Calculated properties

With PBE+D3, we obtain for the (100) surface of orthorhombic Cu2GeSe3 (Imm2) (6.0 Å film) (remark: doubtful: it includes the strain energy of another functional's geometry) a surface formation energy of 0.69 J/m^2.

With PET-OMat-S (machine-learned potential), we obtain for a Ta substitutional on Zr in PtZrGe (F-43m) (substituted fraction x = 1/8) a ΔE_sub of 1.66 eV.

With r2SCAN meta-GGA, we obtain for the (110) surface of chalcopyrite CuGaSe2 (I-42d) (7.9 Å film) an electron affinity (EA) of 3.86 eV. Measurements on CuGaSe2 (I-42d) find an electron affinity of 4 eV.

With DFT-LDA, we obtain for Al2In8P6Sb3As (Pm) an alloy formation enthalpy from the R3m parent compounds In4AlP3As2 and In4AlP3Sb2 of -0.740 meV per atom.

Calculations on Ti5NbRu6 (I4/mmm) with TPSS (remark: doubtful: it includes the strain energy of another functional's geometry) yield an enthalpy of formation of -0.69 eV/atom.

With DFT (PBEsol), we obtain for HgCd2Mg2SSe4 (Pm) a cell volume per atom of 26.8 Å³/atom.

Calculations on a sheet of GaTe (R3m) (1 layer) with r2SCAN+D3(BJ) yield an electron affinity (EA) of 3.74 eV.

With r2SCAN+rVV10, we obtain for a neutral Mo-on-W antisite defect (site 1 of 3) in MoW3O12 (P4mm) (32-atom supercell, referenced to the pure elements) (remark: doubtful: it includes the strain energy of another functional's geometry) a ΔE_f of 0.90 eV.

Calculations on the (11-20) surface of Ga2AlN3 (P3m1) (8.0 Å film) with DFT (PBE) yield an IP of 5.58 eV.

Calculations on cubic TiBaO3 (Pm-3m) with PET-MAD-S 1.6 (machine-learned potential) yield a polycrystalline shear modulus in the Voigt-Reuss-Hill approximation of 114.1 GPa, a Young's modulus (Voigt–Reuss–Hill average) of 279.5 GPa, a Poisson's ratio from the Hill-averaged bulk and shear moduli of 0.225, a polycrystalline longitudinal sound velocity of 7.271 km s⁻¹, an aggregate shear-wave velocity V_S of 4.333 km s⁻¹ and a Debye temperature from elastic wave velocities of 611.4 K. When it is measured, the Young's modulus is 120 GPa (cubic, ceramic, above Tc). When TiBaO3 (P4mm) is measured, the shear modulus is 37 GPa (298 K), the Poisson's ratio is 0.34 (296 K), the longitudinal speed of sound is 5.47 km/s (ceramic, poled, along poling axis) and the transverse speed of sound is 3.03 km/s (density 5.5 g/cm3).

With DFT (PBE), we obtain for Sn substituting for Nb in Li2TaNbO6 (R3) (1 in 4) a net spin magnetization integrated over the cell of 1 μB and a maximum site-projected spin moment of 0.176 μB.

With PET-OMat-S+D3(BJ) (machine-learned potential), we obtain for the (010) surface of In2CuAuO4 (C2/m) (5.0 Å thick film) a surface formation energy of 1.14 J/m^2.

Calculations on a S substitutional on F in PbCa3F8 (Pm-3m) (substituted fraction x = 1/16) with HSE06@PBE yield a computed maximum gap around the Fermi energy of 3.808 eV, a computed ε(lowest unoccupied) − ε(highest occupied) of 1.423 eV, a net spin magnetization integrated over the cell of 1 μB and a maximum site-projected spin moment of 0.288 μB.

Calculations on a C substitutional on N (site 4 of 4) in α-Si3N4 (P31c) (substituted fraction x = 1/16) with HSE06@PBE yield a computed maximum gap around the Fermi energy of 3.146 eV, a computed ε(lowest unoccupied) − ε(highest occupied) of 2.546 eV, a net spin magnetization integrated over the cell of 1 μB and a maximum site-projected spin moment of 0.230 μB. Experimentally, undoped Si3N4 (P31c) has an optical gap of 5.6 eV (powder, diffuse reflectance edge).

With MACE-MPA-0 (machine-learned potential), we obtain for NbYO4 (P2_1) a cell volume per atom of 12.5 Å³/atom. As measured, NbYO4 (C2/c) has a volume of 12.36 Å³/atom (diffraction).

Calculations on a Sb substitutional on Sn in L12 Sn3La (Pm-3m) (substituted fraction x = 1/24) with DFT (PBEsol) yield an a-axis lattice constant of 4.737 Å, an average of the 12 shortest interatomic distances from the doping site of 3.356 Å and a ΔV/V (per-atom volumes) of 0.017 %.

Calculations on the (11-20) surface of CuPt-ordered InGaP2 (R3m) (4.0 Å film) with HSE06@PBE yield a computed energy band gap of 2.53 eV. Measurements on bulk Ga0.5In0.5P (CuPt-ordered, R3m) find a band gap of 1.85 eV (298 K, ordered alloy, smallest gap observed).

Calculations on the (100) surface of TaHfSi4 (Pmma) (3.6 Å thick film) with PET-OMat-S (machine-learned potential) yield a surface formation energy of 1.53 J/m^2.

With DFT (PBE), we obtain for a Ga substitutional on Al (next to 4 As) in Al2PAs (R3m) (substituted fraction x = 1/16) a ΔE_sub of 0.32 eV.

With MACE-MPA-0 (machine-learned potential), we obtain for a neutral Al vacancy (6-fold site) in Al2GaInO6 (Cm) (30-atom supercell, referenced to the pure elements) a ΔE_f of 11.88 eV.

Calculations on a neutral Al vacancy (site 2 of 3) in WAl5 (P6322) (36-atom cell) with DFT (PBE) yield a near-Fermi-level density of states (DOS, window half-width ≈ 0.4 eV) of 0.269 states/eV per atom.

Calculations on a neutral Si vacancy (site 2 of 2) in TaTi3Si4 (Pmmm) (32-atom cell, from the pure elements) with PET-OMat-S (machine-learned potential) yield a ΔE_f of 1.95 eV.

With DFT (PBE), we obtain for a neutral Cu-on-Co antisite in Li4CuCoO4 (P2/m) (40-atom cell, from the pure elements) (remark: doubtful) a ΔE_f of 0.33 eV.

Calculations on a neutral Sn interstitial in Sn4Au (C2/c) (30-atom cell, Au-rich growth conditions) with r2SCAN meta-GGA yield a ΔE_f of 1.72 eV.